Computed values

According to r²SCAN+U, NiHf2O6 (space group P2/c) has a Js of 0.00 T.

At the r²SCAN+rVV10 level, CrSiO4(TeO3) (space group R-3m) shows a Js of 0.00 T.

According to r2SCAN, GdGaO2 (space group P21) (remark: the magnetic order is undecided) has a Js of 0.00 T and a magnitude of the spin polarisation P at the Fermi energy of 0.00 %.

According to r²SCAN+U, praseodymium cobaltite (space group Pnma) (remark: 4f moments left out) has a Js of 0.41 T and a lowest energy among non-FM spin configurations, referenced to FM of 36 meV per magnetic atom.

According to r2SCAN, MnIr7 (space group Fm-3m) has a Js of 0.00 T and a magnitude of the spin polarisation P at the Fermi energy of 0.00 %.

At the r²SCAN+U level, double perovskite Ca2FeOsO6 shows a Js of 0.20 T.

At the r²SCAN+U level, BaNiInO4 (space group R-3) shows a Js of 0.00 T and a lowest energy among non-FM spin configurations, referenced to FM of -2 meV per magnetic atom.

According to r²SCAN+U, Gd2Mo2O7 (space group I4_1/a) has a Js of 1.50 T and a lowest energy among non-FM spin configurations, referenced to FM of 1 meV per magnetic atom. In experiments on Gd2Mo2O7 (cubic pyrochlore, Fd-3m), the saturation moment per atom is 1.436 μB (powder, 2.5 K, magnetisation).

According to r²SCAN+rVV10, Sn2IrO6 (space group P2_1/c) has a Js of 0.00 T and a lowest energy among non-FM spin configurations, referenced to FM of -21 meV per magnetic atom.

At the r²SCAN+U level, cobalt(II) oxide (space group Fm-3m) shows a Js of 0.00 T and a lowest energy among non-FM spin configurations, referenced to FM of -63 meV per magnetic atom.

At the r²SCAN+rVV10 level, Mn5AgAs2 (space group Pmmn) shows a Js of 0.08 T and a magnitude of the spin polarisation P at the Fermi energy of 3 %.

According to r2SCAN, KSrTiRuO6 (space group F-43m) has a Js of 0.00 T, a magnitude of the spin polarisation P at the Fermi energy of 0.00 % and a lowest energy among non-FM spin configurations, referenced to FM of -140.5 meV per magnetic atom.